Compound, Space group, System, Functional, Remark, Result, expt.
Bi3 Hf1 Zr2, "Cmcm, #63", -, r2SCAN, -, ρ 10.89 g/cm³; E_compound − E_competing phases -9 meV/atom; cohesion energy 4.51 eV/atom; D(EF) 0.57 per eV per atom, -
Cu3 In1 Te4, "P-4m2, #115", -, r2SCAN, -, ρ 6.16 g/cm³; E_compound − E_competing phases 35 meV/atom; cohesion energy 3.09 eV/atom; D(EF) 0.46 per eV per atom, -
CsCl-type DyCd, -, -, r2SCAN, -, elastic shear modulus 30 GPa; modulus of elasticity 77 GPa, -
Y3GaO6, Cmc21, (110) surface, band alignment in G0W0 (on r²SCAN's bands), -, G0W0 ionization potential of the most stable surface 6.89 eV; E_vac − E_CBM (G_0W_0) 0.84 eV, -
Dy1 Tl3, "Pm-3m, #221", (110) facet, r2SCAN, -, work function φ 3.82 eV, -
Al3 Ru1 Th2, "P6₃/mmc, #194", -, r2SCAN, -, ρ 8.82 g/cm³; E_compound − E_competing phases 51 meV/atom; cohesion energy 5.36 eV/atom; D(EF) 0.65 per eV per atom, -
Dy1 Li1 O2, "Pnma, #62", O-site vacancy (V_O), "r²SCAN, against HSE06's band edges", 4f levels left out, thermal ionisation energy of the V_O donor to the conduction band 2.05 eV; depth of the defect's deepest level from the nearer band edge 3.02 eV, -
Ca4 Fe1 Ge7 O28 Zr4, "P1, #1", -, r2SCAN, -, ρ 4.30 g/cm³; E_compound − E_competing phases 35 meV/atom; cohesion energy 5.86 eV/atom, -
H2 O5 V2, "C2/m, #12", -, HSE06, -, computed bandgap 2.22 eV, "H2 O5 V2 (C2/m): optical gap 1.2 eV (nanostructure, absorption onset from reflectance)"
O9 Te4, "R-3, #148", -, r²SCAN+rVV10, -, net magnetic moment μ 0.00 μB/atom, -
Nb2C, Pnma, (011) surface, the study of adsorption in HSE06 (starting from r²SCAN's structures), -, H adsorption energy (HSE06) -1.334 eV, -
Os1 Si2 Th2, "C2/m, #12", -, r²SCAN+rVV10, the magnetic order is undecided, highest magnetic moment on any atom 0.10 Bohr magnetons; μ_0M_s 0.04 T; abs(P(EF)) 8 %, -
Er2FeGa8, P4/mmm, -, r2SCAN, 4f moments left out, net magnetic moment μ 0.00 μB/atom, -
NbNiB3, Cmcm, -, r2SCAN, the magnetic order is undecided, net magnetic moment μ 0.04 μB/atom, -
In3 Rh2 Sc3, "P-62m, #189", -, r²SCAN+rVV10, -, volume per atom 19.5 A^3/atom, -
Ga4 Na1 Pt2, "Pnma, #62", -, r2SCAN, -, net magnetic moment μ 0.00 μB/atom, -